Computed values

L12 Pt3In by r2SCAN → volume 16.2 Å³ per atom; vs measured: volume 15.86 Å³/atom (diffraction)
Y2CoGe4 (Amm2, orthorhombic), (100) surface plane, non-spin-polarized by r2SCAN → workfunction 3.71 eV
Ba2DyV3O11 (P2_1/c, monoclinic) by r2SCAN → shear modulus μ 28 GPa, tensile modulus 75 GPa
BeSiAsP (Cc) by evGW0 from r2SCAN → evGW0 direct band gap 2.03 eV
Ti7TaN8 (Fm-3m, cubic), (100) surface plane by PBEsol → E_surf 1.51 J m⁻²
Hf6Rh7Al16 (Fm-3m, cubic), (331) surface plane by r2SCAN → E_surf 2.03 J m⁻²
Bi7Ga16WS32 (I4, tetragonal) by HSE06 → calculated band-gap energy 2.11 eV
FeBi (P6_3/mmc, hexagonal) by r2SCAN → maximum atomic magnetic moment μ_max 2.85 Bohr magnetons, volume magnetization μ_0M 0.74 T, magnitude of the spin polarization at the Fermi level 20 %, energy gain of the FM state over the most stable alternative spin configuration 25 meV per magnetic atom
LiGeTe2 (P-1, triclinic) by r2SCAN → enthalpy of formation -0.50 eV per atom
jervisite (NaScSi2O6) by r2SCAN → calculated density 3.21 g/cm³, signed distance to the hull of all other phases (positive above) -32 meV per atom, cohesive energy per atom 6.31 eV per atom
LN-type ZnSnO3, (10-10) surface plane by r2SCAN+rVV10 → VBM depth below vacuum (semi-local functional) 7.00 eV, electron affinity χ from a semilocal functional 4.98 eV
Ca4DyO(BO3)3 (Cm), (010) surface, atoms: as cut by r2SCAN+rVV10 (remark: from the mean of two faces 1.5 eV apart; 4f levels left out) → VBM depth below vacuum (semi-local functional) 6.54 eV, electron affinity χ from a semilocal functional 1.44 eV
CsDy5S8 (C2/m), interstitial Cs by a hydrogen-like model (on r2SCAN+rVV10's band mass) (remark: a hydrogen-like estimate; 4f levels left out) → donor level below the CBM (DD-RSH-CAM) 0.04 eV, distance of the deepest charge transition level from the closer band edge, calculated with DD-RSH-CAM 0.04 eV
Nd5Ir2O12 (C2/m, monoclinic) by r2SCAN → bulk modulus B 153 GPa
SnGeTe2 (Pm) by r2SCAN+rVV10 → calculated density 6.15 g/cm³, signed distance to the hull of all other phases (positive above) 34 meV per atom, cohesive energy per atom 3.28 eV per atom
SnV4O12 (C2, monoclinic) by HSE06 (on a learned potential's structures, which DFT didn't relax again where its forces were small, with any size correction from that potential's own relaxations, and in HSE06's lattice) → HSE06 diffusion barrier for interstitial copper along the most favourable path 0.944 eV